With DFT (PBE), we obtain for monoclinic KFeTe₂ (C2/c) (+3% (010) biaxial strain) a unit-cell parameter a of 8.035 Å, a length of lattice vector b of 12.44 Å, a c-axis length of 6.110 Å, a density of 4.137 g cm⁻³, a mean nearest-neighbour distance of 2.852 Å and a shortest center-to-vertex distance in the Fe coordination polyhedron of 2.556 Å.
With r2SCAN+D3(BJ), we obtain for orthorhombic AlPS₄ (I222) (+1.6% (001) biaxial strain) a unit-cell parameter a of 5.700 Å, a length of lattice vector b of 5.723 Å, a c-axis length of 8.998 Å, a density of 2.107 g cm⁻³, a mean nearest-neighbour distance of 2.087 Å and a shortest center-to-vertex distance in the S coordination polyhedron of 2.053 Å.
Calculations on orthorhombic MnNi₂Cu (Cmmm) (uniaxially strained by +0.5% along [100]) with DFT-LDA yield a unit-cell parameter a of 5.003 Å, a length of lattice vector b of 6.883 Å, a c-axis length of 2.453 Å, a density of 9.274 g cm⁻³, a mean nearest-neighbour distance of 2.453 Å and a shortest center-to-vertex distance in the Mn coordination polyhedron of 2.453 Å.
With DFT (PBEsol), we obtain for monoclinic KCrO₂ (C2/m) (-1% (100) biaxial strain) a unit-cell parameter a of 5.237 Å, a length of lattice vector b of 3.019 Å, a c-axis length of 6.091 Å, a density of 4.421 g cm⁻³, a mean nearest-neighbour distance of 2.154 Å and a shortest center-to-vertex distance in the O coordination polyhedron of 2.014 Å.
With DFT (PBEsol), we obtain for trigonal Hg₂Zn₂SeSTe₂ (P3m1) (uniaxially strained by -3% along [0001]) a unit-cell parameter a of 4.306 Å, a c-axis length of 13.53 Å, a density of 6.864 g cm⁻³, a mean nearest-neighbour distance of 2.489 Å, a shortest center-to-vertex distance in the Se coordination polyhedron of 2.418 Å and a distance from Se to its farthest first-shell neighbor of 2.646 Å.
Calculations on rhombohedral Cu₃NiO₃ (R3̄c) with PBE+U yield a unit-cell parameter a of 9.678 Å and a c-axis length of 13.06 Å.
With r2SCAN meta-GGA, we obtain for trigonal Sc₃InGa₂N₆ (P3m1) (-1.2% (0001) biaxial strain) a unit-cell parameter a of 3.115 Å, a c-axis length of 15.29 Å, a density of 6.114 g cm⁻³, a mean nearest-neighbour distance of 2.187 Å, a shortest center-to-vertex distance in the Sc coordination polyhedron of 2.207 Å and a distance from Sc to its farthest first-shell neighbor of 2.228 Å.
With DFT (PBE), we obtain for Ni2SeS (P-6m2) (+1% uniaxial strain along [1-100]) a unit-cell parameter a of 3.591 Å, a c-axis length of 5.230 Å, a density of 6.548 g cm⁻³, a mean nearest-neighbour distance of 2.421 Å, a shortest center-to-vertex distance in the S coordination polyhedron of 2.406 Å and a distance from S to its farthest first-shell neighbor of 2.438 Å.
Calculations on Cu2HgSnS4 (I-42m) with DFT (PBEsol) yield a unit-cell parameter a of 5.540 Å, a c-axis length of 10.88 Å, a density of 5.713 g cm⁻³ and a mean nearest-neighbour distance of 2.336 Å. Experiment gives it a = 5.577 Å (powder X-ray diffraction) and a density of 5.56 g/cm³ (tetragonal).
Calculations on tetragonal ZrTi₃O₈ (P4̄m2) (-1.2% (001) biaxial strain) with DFT (PBE) yield a unit-cell parameter a of 3.815 Å, a c-axis length of 10.16 Å, a density of 4.074 g cm⁻³, a mean nearest-neighbour distance of 1.968 Å, a shortest center-to-vertex distance in the Zr coordination polyhedron of 2.015 Å and a distance from Zr to its farthest first-shell neighbor of 2.230 Å.
With DFT (PBEsol), we obtain for Pd3Ni3GeSi2 (P-6) (+0.8% biaxial strain in the (0001) plane) a unit-cell parameter a of 6.199 Å, a c-axis length of 3.423 Å, a density of 9.099 g cm⁻³, a mean nearest-neighbour distance of 2.374 Å, a shortest center-to-vertex distance in the Si coordination polyhedron of 2.315 Å and a distance from Si to its farthest first-shell neighbor of 2.492 Å.
Calculations on cubic BaPbSn₂O₆ (Fm3̄m) with DFT (PBE) yield a unit-cell parameter a of 8.314 Å, a density of 7.835 g cm⁻³ and a mean nearest-neighbour distance of 2.251 Å.
With DFT (PBE), we obtain for monoclinic RuCo₅Ni (Cm) (uniaxially strained by -1.2% along [010]) a unit-cell parameter a of 8.390 Å, a length of lattice vector b of 2.498 Å, a c-axis length of 7.601 Å, a density of 9.524 g cm⁻³, a mean nearest-neighbour distance of 2.487 Å and a shortest center-to-vertex distance in the Ni coordination polyhedron of 2.481 Å.
With DFT (PBEsol), we obtain for monoclinic Ni₃Sb₂PCl (C2) (uniaxially strained by -3% along [001]) a unit-cell parameter a of 10.89 Å, a length of lattice vector b of 7.824 Å, a c-axis length of 7.458 Å, a density of 7.033 g cm⁻³, a mean nearest-neighbour distance of 2.297 Å and a shortest center-to-vertex distance in the Ni coordination polyhedron of 2.135 Å.
With PBE+U, we obtain for orthorhombic La₃NiPbO₈ (Cmcm) a unit-cell parameter a of 6.082 Å, a length of lattice vector b of 17.87 Å and a c-axis length of 7.449 Å.
With r2SCAN meta-GGA, we obtain for a two-dimensional crystal of WMoTe₄ a unit-cell parameter a of 3.562 Å, a length of lattice vector b of 6.170 Å, a mean nearest-neighbour distance of 2.727 Å, a thickness t measured between outermost atomic centres of 3.589 Å, a shortest center-to-vertex distance in the W coordination polyhedron of 2.726 Å and a distance from W to its farthest first-shell neighbor of 2.729 Å.
With DFT (PBEsol), we obtain for a sheet of HfZrSn2Se8 (+1.2% uniaxial strain in its plane, at right angles to a shortest lattice vector) a unit-cell parameter a of 7.459 Å, a length of lattice vector b of 13.42 Å, a mean nearest-neighbour distance of 2.673 Å, a thickness t measured between outermost atomic centres of 3.159 Å, a shortest center-to-vertex distance in the Se coordination polyhedron of 2.657 Å and a distance from Se to its farthest first-shell neighbor of 2.782 Å.
With DFT (PBE), we obtain for rhombohedral TmSmFe₄Co₁₃ (R3m) a unit-cell parameter a of 8.328 Å and a c-axis length of 12.21 Å.
Calculations on orthorhombic GeSiO₄ (Fmmm) (under 12 GPa pressure) with r2SCAN meta-GGA yield a unit-cell parameter a of 5.351 Å, a length of lattice vector b of 12.32 Å, a c-axis length of 12.84 Å, a density of 2.586 g cm⁻³, a mean nearest-neighbour distance of 1.603 Å and a shortest center-to-vertex distance in the O coordination polyhedron of 1.571 Å.
With r2SCAN meta-GGA, we obtain for Y2AlSi2 (Immm) (+0.75% biaxial strain in the (001) plane) a unit-cell parameter a of 4.106 Å, a length of lattice vector b of 5.750 Å, a c-axis length of 8.711 Å, a density of 4.214 g cm⁻³, a mean nearest-neighbour distance of 2.698 Å and a shortest center-to-vertex distance in the Si coordination polyhedron of 2.414 Å. Measurements on Y2AlSi2 (Immm) find a = 4.05, b = 5.748, c = 8.663 Å (single crystal, single-crystal X-ray diffraction, on the paper's own axes).
With DFT (PBEsol), we obtain for orthorhombic YScAlN₃ (Imm2) a unit-cell parameter a of 3.142 Å, a length of lattice vector b of 4.630 Å, a c-axis length of 9.441 Å, a density of 4.906 g cm⁻³, a mean nearest-neighbour distance of 2.153 Å and a shortest center-to-vertex distance in the Sc coordination polyhedron of 2.146 Å.
Calculations on rhombohedral SrMnC₂O₆ (R3̄m) with PBE+U yield a unit-cell parameter a of 5.071 Å and a c-axis length of 17.13 Å.
Calculations on cubic Ca₂SbPO₆ (Fm3̄m) with DFT (PBE) yield a unit-cell parameter a of 7.865 Å, a density of 4.491 g cm⁻³, a mean nearest-neighbour distance of 1.991 Å, a shortest center-to-vertex distance in the Sb coordination polyhedron of 2.199 Å and a distance from Sb to its farthest first-shell neighbor of 2.199 Å.
Calculations on hexagonal KAs₄O₆I (P6/mmm) with DFT (PBE) yield a unit-cell parameter a of 5.366 Å, a c-axis length of 9.598 Å, a density of 3.897 g cm⁻³, a mean nearest-neighbour distance of 2.112 Å, a shortest center-to-vertex distance in the As coordination polyhedron of 1.842 Å and a distance from As to its farthest first-shell neighbor of 1.842 Å. Experiment gives KAs4O6I (P6/mmm) a = 5.27, c = 9.157 Å (diffraction).